Comparing methods with experiment: lattice constant c

### GdZn5 (P6/mmm)
| source | value | notes |
|---|---|---|
| PBEsol | 4.146 Å | calculated |
| measured | 4.215 Å | diffraction |

### U2Fe3Si (P63/mmc)
| source | value | notes |
|---|---|---|
| PBEsol | 7.319 Å | calculated |
| measured | 7.717 Å | MgZn2 type |

### GdNi2Si2 (I4/mmm)
| source | value | notes |
|---|---|---|
| PBEsol | 9.474 Å | calculated |
| measured | 9.583 Å | polycrystal, 20 K, neutron powder diffraction |

### anatase TiO2 (I41/amd)
| source | value | notes |
|---|---|---|
| r²SCAN+D3(BJ) | 9.533 Å | calculated |
| LDA | 9.466 Å | calculated |
| r²SCAN | 9.59 Å | calculated |
| PBE0 | 9.582 Å | calculated |
| RPBE | 9.803 Å | calculated |
| PBE | 9.705 Å | calculated |
| rev-vdW-DF2 | 9.571 Å | calculated |
| r²SCAN+D3 | 9.531 Å | calculated |
| measured | 9.513 Å | anatase, powder, diffraction database |
| measured | 9.49 Å | anatase |
| measured | 9.539 Å | powder X-ray diffraction |

### Ti2InC (P63/mmc)
| source | value | notes |
|---|---|---|
| PBEsol | 14.03 Å | calculated |
| HSEsol | 14 Å | calculated |
| PBE+D3 | 14.01 Å | calculated |
| rev-vdW-DF2 | 14.08 Å | calculated |
| LDA | 13.88 Å | calculated |
| SCAN | 14.06 Å | calculated |
| r²SCAN | 14.14 Å | calculated |
| PBE | 14.21 Å | calculated |
| measured | 14.06 Å | X-ray diffraction |

### La2Zn6Ge3 (P-62m)
| source | value | notes |
|---|---|---|
| r²SCAN | 4.136 Å | calculated |
| measured | 4.15 Å | X-ray powder diffraction |

### YBi2O4Cl (P4/mmm)
| source | value | notes |
|---|---|---|
| PBE | 9.084 Å | calculated |
| r²SCAN | 8.971 Å | calculated |
| PBEsol | 8.83 Å | calculated |
| measured | 8.884 Å | synchrotron powder XRD |

### hexagonal HgO
| source | value | notes |
|---|---|---|
| PBEsol | 8.743 Å | calculated |
| r²SCAN+rVV10 | 8.731 Å | calculated |
| r²SCAN+D3(BJ) | 8.76 Å | calculated |
| HSE06+D3 | 8.852 Å | calculated |
| PBE+D3(BJ) | 8.812 Å | calculated |
| measured | 8.681 Å | diffraction |